{"formula": "alpha-PbO2-type germania(100)", "sg": "Pbcn", "case": "4.3 Å film", "xc": "HSE06@PBE", "calculated VBM–CBM gap [eV]": 3.7, "measured": "bulk GeO2 (rutile, P42/mnm): band gap = 4.6 eV (single crystal, spectroscopic ellipsometry)"}